Calculated properties

r2SCAN meta-GGA gives MgB2SeS3 (Cm) a calculated direct band gap of 2.425 eV.

DD-RSH-CAM predicts that InSbSSe2 (P3m1) has a calculated direct band gap of 0.834 eV.

HSE06 hybrid DFT predicts that Ga3P2Sb (I-4m2) (+1.6% biaxial strain in the (001) plane) has a calculated direct band gap of 1.175 eV. Measurements on Ga3P2Sb (alloy, F-43m) find a band gap of 1.65 eV (film).

HSE06 hybrid DFT gives Cu2GaAlSe4 (I-4) a calculated direct band gap of 1.790 eV.

B1WC gives MgAg2SiTe4 (I-42m) ((100) biaxial strain, ε = -2%) a calculated direct band gap of 1.385 eV.

HISS+SOC gives stannite Cu2CdSiTe4 (I-42m) (+3% biaxial strain in the (110) plane, other dimensions held) a calculated direct band gap of 1.246 eV, an E_strained − E_unstrained of 18.04 meV/atom and an average in-plane normal stress (+ tensile, − compressive) of 3.205 GPa.

r2SCAN meta-GGA predicts that BeAg2SnO4 (I-4) (using the BeAg2GeO4 cell parameters) has a calculated direct band gap of 0.515 eV.

r2SCAN meta-GGA gives Al2BP3 (P3m1) (-0.5% biaxial strain in the (0001) plane) a calculated direct band gap of 1.609 eV.

HSE06 hybrid DFT gives RbY2InS4 (P-6m2) a calculated direct band gap of 3.088 eV.

RS-DDH gives Mg4NbPN6 (Cm) (on the lattice of Mg4AsPN6) a calculated direct band gap of 4.068 eV.

HSE06 hybrid DFT predicts that HfSi4C5 (P3m1) has a calculated direct band gap of 2.112 eV and a harmonic average of the effective mass of holes over crystal directions of 0.650 mₑ.

B3PW91 gives Y2Se3 (R-3c) (using the La2Se3 cell parameters) a calculated direct band gap of 3.449 eV.

revTPSS gives Sc3InN4 (Pmmm) ((010) biaxial strain, ε = -2.4%) a calculated direct band gap of 0.722 eV.

PBEsol+D3 gives GaSiCN (P3m1) a calculated direct band gap of 2.909 eV.

MN15-L gives TlScF6 (R-3) a calculated direct band gap of 4.994 eV.

rMS-RPBEl predicts that InAl3Sb2P2 (P3m1) has a calculated direct band gap of 0.450 eV.

DFT-LDA gives Al4GaN5 (Immm) a calculated direct band gap of 3.369 eV.

rSCAN gives CdGaSbSe (R3m) a calculated direct band gap of 0.542 eV.

DD-RSH-CAM gives SeS2 (C2) a calculated direct band gap of 3.024 eV.

DD-RSH-CAM+SOC predicts that Ca2LaTaO6 (R-3) (at 20 GPa) has a calculated direct band gap of 6.792 eV.

B1WC gives SnGeO4 (Cmmm) a calculated direct band gap of 2.611 eV.

r2SCAN+D3(BJ) gives TiSeTe (P6_3mc) (using the ZrSeTe cell parameters) (remark: doubtful: the gap is so narrow that the bands may be crossed or inverted) a calculated direct band gap of 0.154 eV.

revPBE0 gives CuAuCdGeTe4 (I-4) (using the CuAuCdSiTe4 cell parameters) a calculated direct band gap of 1.025 eV.

HSE06 hybrid DFT predicts that NaRbS (P4_2/mmc) has a calculated direct band gap of 2.800 eV.

SCAN predicts that PbCdSe2 (R3m) has a calculated direct band gap of 1.407 eV.

HSE06 hybrid DFT gives ringwoodite (Mg2SiO4) a calculated direct band gap of 6.997 eV. Experimentally, Mg2SiO4 (forsterite, Pnma) has a band gap of 7.8 eV.

DFT (PBEsol) predicts that Rb4MgP2 (R-3m) has a calculated direct band gap of 0.613 eV.

HISS+SOC gives Sb2S3 (P2_1/c) (biaxially strained by +1.6% in the (010) plane, cell otherwise fixed) a calculated direct band gap of 2.672 eV. As measured, unstrained Sb2S3 (Pnma) has a smallest direct gap of 1.72 eV (single crystal, optical absorption).

DFT (PBEsol) predicts that LiSi2P3 (Imm2) ([001], [100] shear strain component = +2.25%) has a calculated direct band gap of 0.216 eV.

HSE06 hybrid DFT gives CsRbLi2TiSe4 (P2) a calculated direct band gap of 3.006 eV.

HSE06 hybrid DFT predicts that BiTeSe (C2/m) has a calculated direct band gap of 0.728 eV.

HISS predicts that Sc3Y2GaN6 (P3m1) (using the Sc3In2GaN6 cell parameters) has a calculated direct band gap of 4.191 eV.